When alpha-AgGaO2 (R-3m) (+3% shear strain between [11-20] and [0001]) is calculated with GLLB-SC, the computed direct band gap is 2.833 eV. As measured, unstrained AgGaO2 (Pna21) has a band gap of 2.2 eV (powder).
When Cu2 Pd5 Pt1 (I4/mmm) is calculated with r2SCAN meta-GGA, the density of electronic states g(E) within roughly 0.4 eV on either side of the Fermi level is 0.902 states/eV per atom, the highest Γ-point phonon frequency of the simulation cell is 257.3 cm^-1 and the excess enthalpy over a mechanical mixture of Pm-3m Pd3Cu and Pm-3m Pt3Cu is -5.752 meV per atom.
When Ca3Al4Ga2 (P-62m) is calculated with WC (remark: doubtful: it includes the strain energy of another functional's geometry), the E_form is -0.41 eV per atom.
We ran rVV10 on Se1 Te5 W3 (Cm) (at the lattice parameters of W3Te5S) and found that its lowest optical phonon frequency at Γ (imaginary shown as negative) is 27.68 cm^-1.
We ran BEEF-vdW on Al4 Ni1 Zn3 (P4/mmm) and found that its volume per atom is 15.2 Å³ per atom.
When hexagonal FeGe (P6/mmm) (ε_biax = +1.5% in the (10-10) plane) is calculated with r2SCAN meta-GGA (remark: without LO-TO splitting), the ω_max(Γ) is 298 cm^-1. Experimentally, unstrained FeGe (cubic B20, P213) has a highest zone-centre phonon of 290 cm⁻¹ (single crystal, far-infrared reflectivity).
When Mg3Cd3S4Te2 (P3m1) is calculated with DFT (PBEsol), the volume per atom is 26.8 Å³ per atom.
When Cu1 Pt1 Sn1 Zr1 (F-43m) is calculated with DFT (PBEsol), the incompressibility is 158 GPa.
We ran HSE06 hybrid DFT on Se1 Zn1 (P6222) and found that its lattice parameter a is 3.982 Å, its unit-cell parameter c is 9.117 Å, its density is 5.744 g/cm^3, its average nearest-neighbor distance is 2.505 Å and its average distance between Zn and its 4 nearest neighbours is 2.505 Å. As measured, Se1 Zn1 (F-43m) has a density of 5.26 g/cm³ (300 K).
When VIr3 (P63/mmc) is calculated with optB88-vdW, the E_form is -0.51 eV per atom.
When Al3 Ga1 O6 (Pc) (-1% [010] uniaxial strain) is calculated with r2SCAN meta-GGA, the lattice parameter a is 4.850 Å, the b-axis lattice constant is 4.928 Å, the unit-cell parameter c is 8.610 Å, the density is 4.806 g/cm^3, the average nearest-neighbor distance is 1.867 Å and the distance from oxygen to the closest atom in its first coordination shell is 1.839 Å.
When Si1 Sn1 (P-6m2) (at p = 0.5 GPa) is calculated with HSE06 hybrid DFT, the computed direct band gap is 0.709 eV.
We ran r2SCAN meta-GGA on B1 N1 (F-43m) and found that its lattice parameter a is 3.610 Å, its density is 3.505 g/cm^3, its average nearest-neighbor distance is 1.563 Å, its distance from boron to the closest atom in its first coordination shell is 1.563 Å and its distance from boron to the furthest atom in its first coordination sphere is 1.563 Å. Measurements on it find a = 3.62 Å (zincblende, 298 K) and a density of 3.43 g/cm³ (cubic (cBN), 293 K).
When C1 Cu1 N1 O1 (Cmcm) is calculated with rVV10 (remark: doubtful: two programs disagree under rVV10), the volume per atom is 13.6 Å³ per atom.
We ran DFT-LDA on In1 Nb4 Pd1 (P2/m) and found that its density of electronic states g(E) within roughly 0.4 eV on either side of the Fermi level is 0.714 states/eV per atom.
We ran r²SCAN+D3(BJ) on Sb2 Se2 Te1 (R-3m) (ε = -3% along [11-20], all other strain components zero) and found that its lowest optical phonon frequency at Γ (imaginary shown as negative) is 50.73 cm^-1.
We ran HSE06 hybrid DFT on I1 Li1 O6 Ti2 (R3) and found that its E_form is -2.02 eV per atom.
We ran vdW-DF3-opt2 on Ti3Zn2Ga (P4/mmm) and found that its density of electronic states g(E) within roughly 0.2 eV on either side of the Fermi level is 0.960 states/eV per atom.
We ran PET-OMAD-S (machine-learned potential) on N2 Na1 Sb1 (R-3m) (remark: without LO-TO splitting) and found that its ω_max(Γ) is 561 cm^-1.
When Ta2GaC (R3m) is calculated with r2SCAN meta-GGA (remark: without LO-TO splitting), the ω_max(Γ) is 660 cm^-1.
We ran DFT (PBEsol) on CsKCdO2 (C2/m) (remark: doubtful) and found that its average high-frequency dielectric constant is 4.010 and its static refractive index n(0) averaged over directions is 2.002.
We ran mBEEF on Mg2 S4 Te1 Zn3 (R3m) (ε_biax = -0.75% in the (0001) plane) and found that its computed direct band gap is 0.910 eV.
When Cu1 Sc2 Zr2 (I4/mmm) is calculated with r2SCAN meta-GGA, the ρλ along the c-axis is 14.18 10⁻¹⁶ Ω m².
We ran WC on Cd5S2Te3 (I-4m2) and found that its E_form is -0.41 eV per atom.
When Nb1 Ni2 (Cmcm) (ε_biax = +1.6% in the (001) plane) is calculated with DFT (PBEsol), the computed electronic band gap is 0.00 eV.
When hcp Sn (P63/mmc) is calculated with r2SCAN meta-GGA, the ρλ along the c-axis is 6.631 10⁻¹⁶ Ω m².
We ran r2SCAN meta-GGA on B2 Ta1 (I41/amd) and found that its ab-plane electron-phonon resistivity at 300 K is 8.883 μΩ cm, its ρc (phonon-limited, 300 K) is 9.774 μΩ cm, its λep is 0.765 and its mean free path le of conduction electrons at 300 K is 6.975 nm. In the lab, B2 Ta1 (P6/mmm) shows a resistivity of 14 μΩ cm and a resistivity of 33 μΩ cm (298 K).
We ran v2-sregTM on Mn1 Pd5 (Cmmm) and found that its density of electronic states g(E) within roughly 0.2 eV on either side of the Fermi level is 0.908 states/eV per atom, its spin polarization around the Fermi energy is -10.05 % and its highest spin magnetic moment among all atomic sites is 3.974 μB.
When Ca2ZnO3 (Immm) is calculated with r2SCAN meta-GGA, the volume per atom is 12.8 Å³ per atom.
We ran DFT-LDA on Ba2 Ca1 O6 W1 (C2/m) (+1% [001] uniaxial strain) and found that its volume per atom is 14.2 Å³ per atom. In the lab, unstrained Ba2 Ca1 O6 W1 (I4/m) shows a volume of 14.81 Å³/atom (diffraction).
When Cu1 Hf2 Sb3 (P-4m2) is calculated with DFT (PBEsol), the volume per atom is 21.1 Å³ per atom. Experiment gives Cu1 Hf2 Sb3 (P-4m2) a volume of 22.03 Å³/atom (diffraction).
We ran DFT (PBEsol) on In1 Ni3 (P63/mmc) (ε_biax = +3% in the (11-20) plane) (remark: without LO-TO splitting) and found that its ω_max(Γ) is 266 cm^-1.